{"formula": "InScCu2O2Te2", "sg": "P4mm", "case": "at 5 GPa", "xc": "MS0", "density of electronic states g(E) within roughly 0.2 eV on either side of the Fermi level [states/eV per atom]": 0.204}
{"formula": "Cs2SrZn2Se2S2", "sg": "C2/m", "xc": "PBEsol", "m_e* [m_e]": 0.24}
{"formula": "Li3N", "sg": "Pm-3m", "case": "under uniaxial strain of +3% in the [001] direction, other dimensions fixed", "xc": "HSE06", "computed E_g (direct) [eV]": 2.454}
{"formula": "Sr3P2", "sg": "C2/m", "xc": "PBEsol", "m_e* [m_e]": 0.22}
{"formula": "K2PdO2", "sg": "Immm", "xc": "PBEsol", "crystal density [g/cm³]": 4.545, "average nearest-neighbor distance [Å]": 2.321, "lattice parameter along the a axis [Å]": 3.129, "unit cell dimension b [Å]": 5.981, "unit-cell edge length c [Å]": 8.457, "average of the 2 shortest interatomic distances from the O site [Å]": 2.051, "expt.": "density 4.436 g/cm³ (X-ray density, X-ray diffraction), a = 8.523, b = 6.089, c = 3.119 Å (X-ray diffraction, on the paper's own axes)"}
{"formula": "Rb2ZnF6", "sg": "Fm-3m", "case": "lattice parameters set to Rb2HgF6 values", "xc": "vdW-DF-cx", "lowest zone-center optical phonon frequency (negative if imaginary) [cm^-1]": 79.27}
{"formula": "ScTaP", "sg": "P4/nmm", "xc": "MACE-MPA-0 (machine-learned potential)", "K_0 [GPa]": 143}
{"formula": "HfMoSi2C4", "sg": "P3m1", "case": "under biaxial strain of -1% in the (0001) plane", "xc": "r²SCAN", "lowest zone-center optical phonon frequency (negative if imaginary) [cm^-1]": 31.79}